## Ca3Zn3W2O12 (Ia-3d)
r²SCAN results
cell volume per atom: 12 Å³/atom

## PaSb2 (P4/nmm)
r²SCAN results
cell volume per atom: 28 Å³/atom

## CaBeSiO4 (I-4)
r2SCAN+rVV10 results
cell volume per atom: 12 Å³/atom

## Nb2Se (P4/nmm)
r2SCAN+rVV10 results
cell volume per atom: 19 Å³/atom
expt.: Nb2Se (C2/m): volume = 18.51 Å³/atom (diffraction)